SrBi2SnO6 (R3), at a pressure of 4 GPa / r2SCAN / volume: 14.9 Å³ per atom
Hf2Ti2BiSb (I4mm) / r2SCAN / volume: 20.7 Å³ per atom
Ba2Cu2STeSe (Cm), under biaxial strain of -1% in the (001) plane / r2SCAN / volume: 25.9 Å³ per atom
Fr2KI3 (P-3m1) / PET-MAD-S 1.6 (machine-learned potential) / volume: 56.0 Å³ per atom
Zn4Si3GeN8 (P1) / PET-MAD-S 1.6 (machine-learned potential) / volume: 10.5 Å³ per atom
Hf2N2S (I4/mmm) / PBEsol / volume: 19.7 Å³ per atom
silicon carbide (P-6m2), uniaxial strain ε = -0.5% along [11-20] / r²SCAN+rVV10 / volume: 14.0 Å³ per atom [expt.: unstrained SiC (R3m): volume = 10.35 Å³/atom (diffraction)]
InBiS2 (C2/m) / MACE-MPA-0 (machine-learned potential) / volume: 27.4 Å³ per atom
KMgAgTe2 (I-4m2) / SevenNet-l3i5+D3(BJ) (machine-learned potential) / volume: 29.5 Å³ per atom
ScHfGa6 (P4/mmm) / vdW-DF2 / volume: 19.5 Å³ per atom
Rb2KTeH (P4/mmm) / r2SCAN / volume: 33.8 Å³ per atom
Hg4Se3S (Amm2), uniaxial strain ε = -3% along [010] / r2SCAN / volume: 29.8 Å³ per atom
Ge6SeS5 (Cm) / r²SCAN+rVV10 / volume: 21.7 Å³ per atom
PbZnCd2Se2Te2 (Cm) / PBEsol / volume: 30.1 Å³ per atom
YNi2Zn (R-3m) / BLYP / volume: 17.5 Å³ per atom
YGaO3 (R32) / LDA / volume: 11.7 Å³ per atom
HgBe3S2Se2 (Pmm2) / r2SCAN / volume: 18.3 Å³ per atom
Al3NP2 (P-4m2), uniaxial strain ε = +3% along [001] / r2SCAN / volume: 16.6 Å³ per atom
CdMg3S2Te2 (Pm) / PET-MAD-S 1.6 (machine-learned potential) / volume: 28.4 Å³ per atom
sodium tetrachloroindate (I-4) / r2SCAN (remark: doubtful) / volume: 33.5 Å³ per atom
Rh2As2SeS (P21) / PET-OMAD-S+D3(BJ) (machine-learned potential) / volume: 16.1 Å³ per atom
IrAl5 (Pmmm) / r²SCAN+SOC / volume: 14.9 Å³ per atom
Zr2TiN (P63/mmc) / PBEsol / volume: 16.3 Å³ per atom
AlB2PAs2 (Imm2) / PET-MAD-S 1.6 (machine-learned potential) / volume: 15.7 Å³ per atom